First-principles data

Formula & Space group & Case & Theory & Remark & Result & measured \\
\hline
C14 SrMg2 & P63/mmc & - & r2SCAN & - & lattice constant a 6.464 Å; lattice constant c 10.418 Å & a = 6.439, c = 10.494 Å (MgZn2 type (C14)) \\
polar orthorhombic (Pca21) Hf0.5Zr0.5O2 with Ce on 6.25% of the cation sites & - & (001) film at +3% biaxial strain, one quasi-random Hf15Zr15Ce2O64 cell & LDA & not checked against measurements & lattice constant a 5.371 Å; lattice constant b 5.175 Å; lattice constant c 4.946 Å & - \\
GaN (wurtzite), Sc content 16.7% of all cation sites, Sc in alternate (0001) layers only & - & stress-free, Ga40Sc8N48 cell & LDA & - & lattice constant a 3.207 Å; lattice constant c 5.165 Å & - \\
Al$_{0.75}$Sc$_{0.25}$N with 12.5% cation-site Hf doping compensated by 4.17% cation-site vacancies in the layered-hexagonal (h-BN-type) phase, layers held planar & - & stress-free, one quasi-random Al28Sc12Hf6N48 cell & LDA & not checked against measurements & lattice constant a 3.432 Å; lattice constant c 4.290 Å & - \\
layered hexagonal GaN alloyed with Y (16.7% of the cation sublattice), flat layers imposed & - & clamped to the wurtzite phase's (0001) plane at -2% biaxial strain, one quasi-random Ga40Y8N48 cell & r²SCAN+rVV10 & not checked against measurements & lattice constant a 3.219 Å; lattice constant c 5.651 Å & - \\
TiO$_{2}$ in its anatase form & - & (112) film at -2% biaxial strain, space group C2/c, the ideal anatase cell's axes a ≤ b & r²SCAN+rVV10 & not checked against measurements & lattice constant a 3.764 Å; lattice constant b 3.764 Å; lattice constant c 9.431 Å; volume per formula unit 33.36 Å³; largest deviation of a cell angle from 90° 1.9 degrees & - \\
YPb2 & Cmcm & axes c < a < b & r2SCAN & - & lattice constant a 4.528 Å; lattice constant b 16.852 Å; lattice constant c 4.487 Å & a = 4.55, b = 16.46, c = 4.45 Å (diffraction, on the paper's own axes) \\
rutile TiO2 & - & (111) film clamped to the lattice of IrO2, space group Cm, the ideal rutile cell's axes a ≤ b & PBEsol & not checked against measurements; its symmetry isn't settled & lattice constant a 4.556 Å; lattice constant b 4.556 Å; lattice constant c 2.975 Å; volume per formula unit 30.84 Å³; largest deviation of a cell angle from 90° 2.1 degrees & - \\
Sr-doped rutile TiO$_{2}$ with 1 Sr replacing Ti and 2 interstitial H per 8 formula units & - & lowest arrangement found, stress-free, space group Cm, the ideal rutile cell's axes a ≤ b & LDA & not checked against measurements; the rutile cell is partly reconstructed; one mode may be slightly unstable & lattice constant a 4.593 Å; lattice constant b 4.903 Å; lattice constant c 3.009 Å; volume per formula unit 33.73 Å³; largest deviation of a cell angle from 90° 5.4 degrees & - \\
Zn-V codoped zincblende AlN with 4.17% and 2.08% of the cations replaced, respectively & - & stress-free, one quasi-random Al45Zn2VN48 cell & PBEsol & not checked against measurements & lattice constant a 4.387 Å & - \\
wurtzite Al0.75Sc0.25N with P on 8.33% of the anion sites & - & stress-free, one quasi-random Al36Sc12P4N44 cell & PBEsol & not checked against measurements & lattice constant a 3.295 Å; lattice constant c 5.027 Å & - \\
Mg/Sn co-substituted wurtzite GaN with cation-site fractions of 25% Mg and 25% Sn & - & stress-free, one quasi-random Ga24Mg12Sn12N48 cell & HSE06 & not checked against measurements & lattice constant a 3.306 Å; lattice constant c 5.317 Å & - \\
L12 MgAg$_{3}$ & - & - & r2SCAN & - & lattice constant a 4.1192 Å & a = 4.109 Å (diffraction) \\
polar orthorhombic (Pca21) Hf0.5Zr0.5O2 with Gd on 3.12% of the cation sites, Ga on 3.12% of the cation sites and compensating vacancies on 1.56% of the O sites & - & stress-free, one quasi-random Hf15Zr15GdGaO63 cell & r2SCAN & not checked against measurements & lattice constant a 5.264 Å; lattice constant b 5.061 Å; lattice constant c 5.093 Å & - \\
NbN & No. 225 & - & PBEsol & in r2SCAN the structure is unstable, or nearly so, even before it's strained & lattice constant a 4.381 Å & a = 4.394 Å (NaCl type, 298 K) \\
rs-Al$_{0.75}$Sc$_{0.25}$N with 33.3 cation% Ga & - & stress-free, one quasi-random Al20Ga16Sc12N48 cell & PBEsol & - & lattice constant a 4.226 Å & - \\